Simulation summary

Crystal  Space group  System  experimental value  Theory  V/N [A^3/atom]
ZnSnGePAs  P1  (001) biaxial strain, ε = -2%  -  PET-OMAD-S (machine-learned potential)  20.9
iron boride Fe₃B₂  P4/mbm  -  -  PBEsol  8.4
calcium palladium oxide CaPdO₃  P6₃mc  -  -  r2SCAN  13.4
CrSBr  C2/m  -  -  r2SCAN+rVV10  21.7
RuW3Ni2Co2Al8  Fmmm  -  -  PBEsol  13.1
Ga₃Al₂N₄P  R3m  -  -  PBEsol  12.5
Zr-Ta-Mo compound ZrTa₄Mo  Amm2  -  -  MACE-MPA-0 (machine-learned potential)  18.4
MnP-type IrSi  Pnma  -  volume = 13.99 Å³/atom (diffraction)  PET-OMat-S (machine-learned potential)  14.5
zirconium manganese oxide ZrMnO₄  P2₁/c  at 1.5 gigapascals  -  r2SCAN  10.9
C₆H₂F₄O₂  P2₁/c  (010) biaxial strain, ε = +1%  -  rVV10  10.5
3R-WS₂  -  -  volume = 17.74 Å³/atom (diffraction)  HSE06+D3  18.0
strontium bismuth oxide SrBiO₃  P2₁/c  (010) biaxial strain, ε = +3%  unstrained SrBiO3 (P21/c): volume = 15.38 Å³/atom (diffraction)  r2SCAN  16.1
titanium vanadium aluminum carbide Ti₅VAlC₃  R3m  -1% strain applied along the [0001] axis  -  PET-OMat-S (machine-learned potential)  12.9
Mg3Lu4Al  P4/mmm  -1.2% biaxial strain in the (001) plane  -  r2SCAN  24.3
ordered Cd₀.₂Hg₀.₈Se  I4̄  -  -  PET-MAD-S 1.6+D3(BJ) (machine-learned potential)  29.1
paratellurite (TeO₂)  -  -2% strain applied along the [001] axis  unstrained TeO2 (P41212): volume = 14.70 Å³/atom (diffraction)  SevenNet-0 (machine-learned potential)  15.6
orthorhombic tridymite (SiO₂)  C222₁  (010) biaxial strain, ε = +1.6%  unstrained SiO2 (C2221): volume = 15.08 Å³/atom (diffraction)  rigid-ion Morse (force field)  15.7
C₁₈H₁₀F₆  P1̄  at 6 gigapascals  C18H10F6 (P-1) at ambient pressure: volume = 10.45 Å³/atom (183 K, diffraction)  LDA  7.7
tantalum sulfide TaS₂  R3̄m  at 0.5 gigapascals  TaS2 (Fmm2) at ambient pressure: volume = 35.06 Å³/atom (diffraction)  r2SCAN+D3(BJ)  19.3
PNO₂F₆  C2/m  at 0.5 gigapascals  -  LDA  9.7
Fe-Co-Ni compound Fe₄CoNi₁₅  P4/mmm  at 3 gigapascals  -  r2SCAN  10.7
Ca₂HfGeO₆  I4/m  -  -  HSE06  11.5
Sc-Cu-Li compound Sc₃Cu₂Li  P4/mmm  -  -  HSE06  18.9
A15 V₃Pt  -  (001) biaxial strain, ε = +2%  unstrained V3Pt (Pm-3n): volume = 13.89 Å³/atom (diffraction)  MEAM (force field)  14.3